KAs4O6I in #191 by r²SCAN => volume per atom 18.8 Å^3/atom [measured: volume = 18.45 Å³/atom (diffraction)]
ordered AlSe0.25S0.75 in #8 by rVV10 => volume per atom 23.2 Å^3/atom
Li2ZnGeS4 in #121 by vdW-DF-cx => volume per atom 20.1 Å^3/atom [measured: Li2ZnGeS4 (Pc): volume = 19.84 Å³/atom (296 K, diffraction)]
LaFeGa5 in #123 by r²SCAN (remark: not the ground state; doubtful) => volume per atom 18.6 Å^3/atom